{"compound": "Cs8N2BrCl", "space_group": "F-43m", "method": "GGA-PBEsol", "largest normal-mode wavenumber at the simulation cell's Brillouin-zone center [1/cm]": 220.6}
{"compound": "molybdenum (110)", "system": "6.7 Å film", "method": "GGA-PBEsol", "DOS within ~0.2 eV of EF [states/eV per atom]": 1.041}
{"compound": "cubic barium fluoride", "system": "Li_i⁰, 24-atom cell, F-rich", "method": "r²SCAN", "remark": "doubtful: it includes the strain energy of another functional's geometry", "E_form [eV]": 2.10}
{"compound": "In4Te2SeS", "space_group": "Pm", "method": "vdW-DF", "remark": "doubtful: the gap is so narrow that the bands may be inverted", "me* [m₀]": 0.08}
{"compound": "Hf2Ti2CN", "space_group": "Cmmm", "method": "rev-vdW-DF2", "remark": "doubtful: it includes the strain energy of another functional's geometry", "heat of formation [eV atom⁻¹]": -1.13}
{"compound": "rock-salt scandium monosulfide", "space_group": "#225", "method": "GGA-PBE", "DOS within ~0.2 eV of EF [states/eV per atom]": 0.515, "average vF [10⁵ m/s]": 7.411}
{"compound": "magnesium oxide (110)", "system": "6.0 Å film", "method": "HSE06@PBE", "computed smallest direct gap [eV]": 3.564, "experiment": "bulk MgO (Fm-3m): band gap 7.8 eV"}
{"compound": "rhombohedral magnesium germanium nitride", "space_group": "#160", "system": "Ge_Mg⁰, 28-atom cell, from the pure elements", "method": "PBEsol+D3", "remark": "doubtful: it includes the strain energy of another functional's geometry", "E_form [eV]": 2.04}
{"compound": "hcp lithium metal (0001)", "space_group": "#194", "system": "10.2 Å film", "method": "GGA-PBEsol", "remark": "doubtful: it includes the strain energy of another functional's geometry", "surface energy σ [J/m^2]": 0.55}
{"compound": "CdSbS2Cl", "space_group": "Pnma", "method": "PET-OMat-S (machine-learned potential)", "V/N [Å^3/atom]": 24.7, "experiment": "volume 23.80 Å³/atom (293 K, diffraction)"}
{"compound": "hexagonal lithium peroxide (11-20)", "space_group": "#194", "system": "4.7 Å film", "method": "GGA-PBE", "mean NN distance [Å]": 1.730, "slab thickness between the outermost nuclei [Å]": 3.133, "smallest interatomic separation [Å]": 1.546}
{"compound": "aluminum nitride", "system": "(10-10)-cut slab, about 8 Å thick, with In for the outermost Al", "method": "GGA-PBE", "conduction band minimum below the vacuum level [eV]": 4.18}